When RhCuAl4 [#97] is calculated with DFT (LDA) (remark: doubtful: it includes the strain energy of another functional's geometry), the formation energy is -0.5 eV/atom. In experiments on AlH3 (Pnnm), the formation enthalpy is -7.1 kJ/mol (powder, DSC). When gamma-aluminium hydride is calculated with DFT (LDA) (remark: doubtful: it includes the strain energy of another functional's geometry), the formation energy is -0.1 eV/atom. We ran DFT-PBEsol on a nanosheet of Cu4SO3 (remark: doubtful) and found that its formation energy is -0.2 eV/atom. When TaWO4 [#65] is calculated with revTPSS, the formation energy is -2.1 eV/atom. We ran DFT-PBE on GaScO3 [#148] and found that its formation energy is -2.7 eV/atom. When a nanosheet of beta-gallium monoselenide [#194] (1L) is calculated with PBE+D3(BJ), the formation energy is -0.5 eV/atom. Measurements on SiO2 (crII) find a formation enthalpy of -910.7 kJ/mol, or -3.1463 eV/atom (298.15 K). We ran PBE+D3 on seifertite (SiO2) [Pbcn] (remark: doubtful: it includes the strain energy of another functional's geometry) and found that its formation energy is -2.6 eV/atom. When K2ReICl5 [#107] is calculated with SevenNet-0 (machine-learned potential), the formation energy is -1.3 eV/atom.